Calculated properties

Pb2HfTiO6 in Imm2; DFT-PBE; calculated minimum direct band gap: 2.776 eV
tetragonal BST 50/50 in No. 123, under biaxial strain of +0.75% in the (100) plane; DFT-PBEsol; volume: 12 Å3/atom
tetragonal Al3AsSb2 in No. 119; DFT-PBE; volume: 28 Å3/atom
wurtzite lanthanum mononitride in No. 186; DFT-PBEsol; polycrystalline shear modulus in the Voigt-Reuss-Hill approximation: 19.85 GPa; Young's modulus (Voigt–Reuss–Hill average): 55.53 GPa; C11: 132.2 GPa; C12: 105.4 GPa; C13: 82.26 GPa
orthorhombic Pb4S4SeSn2Te in No. 38, under biaxial strain of +0.5% in the (001) plane; SevenNet-0 (machine-learned potential); volume: 30 Å3/atom
rhombohedral BaCaF4 in No. 166, keeping the SrCaF4 lattice; HSE06@PBE; calculated bandgap: 9.2 eV
titanous fluoride, nanosheet; HSEsol; calculated bandgap: 2.8 eV
rhombohedral CdGeS3 in No. 160; PBE+D3(BJ); ρ_calc: 4.722 g/cm³; nearest-neighbor distance averaged over all atoms: 2.495 Å; lattice parameter a: 3.604 Å; c: 26.37 Å; Cd-site bond length averaged over the 3 nearest neighbours: 2.509 Å
tetragonal Ba2HfO6Zr in No. 123; DFT-PBE; heat of formation: -3.4 eV/atom
monoclinic LaO9Y5 in No. 8, under biaxial strain of +1.6% in the (001) plane; HSE06@PBE; calculated bandgap: 5.6 eV
rhombohedral CSiVZr in No. 160; DFT (r2SCAN); lattice parameter a: 3.143 Å; c: 19.50 Å; ρ_calc: 5.442 g/cm³; nearest-neighbor distance averaged over all atoms: 2.259 Å
orthorhombic CoGe6Tb4Zn4 in No. 36; DFT-PBE; heat of formation: -0.5 eV/atom
monoclinic Cu7InO4 in No. 12, [001] axis strained uniaxially by -1%; DFT-PBE; direction-averaged hole mass m_h (harmonic mean): 1.429 m₀; total energy per atom referenced to zero strain: 0.106 meV/atom; σ (uniaxial, tension positive): -0.207 GPa
willemite-II trisilicon tetranitride, at a pressure of 6 GPa; DFT-PBE; calculated minimum direct band gap: 4.375 eV; vs experimental value: Si3N4 (γ, spinel, Fd-3m) at ambient pressure: band gap = 5.05 eV (direct)
LiMnS2 in R-3m; DFT-PBEsol (remark: not the ground state); calculated bandgap: 0.0 eV
body-centered cubic elemental barium; WC (remark: doubtful); mean Fermi speed: 3.392 10⁵ m/s
hexagonal zirconium(III) nitride in No. 194, (0001)-plane biaxial strain: -4.5%, cell clamped out of plane; PET-OMat-S (machine-learned potential); total energy per atom referenced to zero strain: 97.21 meV/atom; average in-plane normal stress (+ tensile, − compressive): -31.14 GPa
hexagonal Cu5Mo in No. 182; PET-MAD-S 1.6 (machine-learned potential); volume: 12 Å3/atom
tetragonal N3Sc2Y in No. 139, (001)-plane biaxial strain: +2.4%, cell clamped out of plane; DFT-PBEsol; lowest zone-centre optic mode frequency (negative when imaginary): 85.98 cm^-1
Hf6BSn2 in P-62m; PET-OMat-S (machine-learned potential); bulk modulus B_0: 117 GPa
YNbO4 in Cmmm, at 4.5 GPa; DFT-PBEsol; lowest zone-centre optic mode frequency (negative when imaginary): -153.9 cm^-1
GaN in P63/mmc; DFT-PBE; static relative permittivity: 70; vs experimental value: GaN (hexagonal, P63mc): static permittivity = 9 (298 K)
trigonal BeHg2MgS4 in No. 156; DFT-PBEsol; ρ_calc: 5.356 g/cm³; nearest-neighbor distance averaged over all atoms: 2.344 Å; lattice parameter a: 3.917 Å; c: 26.26 Å; Be-site bond length averaged over the 4 nearest neighbours: 2.268 Å
fluorite-type cobalt disilicide, at a pressure of 15 GPa; PET-OMat-S (machine-learned potential); volume: 12 Å3/atom; vs experimental value: CoSi2 (Fm-3m) at ambient pressure: volume = 12.87 Å³/atom (diffraction)
trigonal O5Pb2Sb2 in No. 164; DFT (LDA); calculated bandgap: 0.0 eV
TaMoSe4, sheet, -1.2% biaxial strain in its plane; DFT-PBE; work function Φ: 5.5 eV
rhombohedral AlC2CuO6 in No. 148; DFT-PBEsol; volume: 9 Å3/atom
orthorhombic Ag4Cu3In3 in No. 38; PET-OMat-S (machine-learned potential); heat of formation: 0.1 eV/atom
In2AlAsSb2 in Imm2, at 4.5 GPa; PBE+D4; calculated bandgap: 0.4 eV
rhombohedral Ga2SeTe in No. 160, under biaxial strain of -1.5% in the (0001) plane; r²SCAN+D3(BJ); calculated minimum direct band gap: 1.212 eV; vs experimental value: GaTe0.5Se0.5 (alloy, monoclinic, C2/m): band gap = 1.8 eV (nanostructure, photoluminescence)
AuTlO2 in R-3m; DFT-PBE; volume: 15 Å3/atom
cubic IrMn in No. 221; BLYP; net magnetic moment μ: 2.0 Bohr magnetons per atom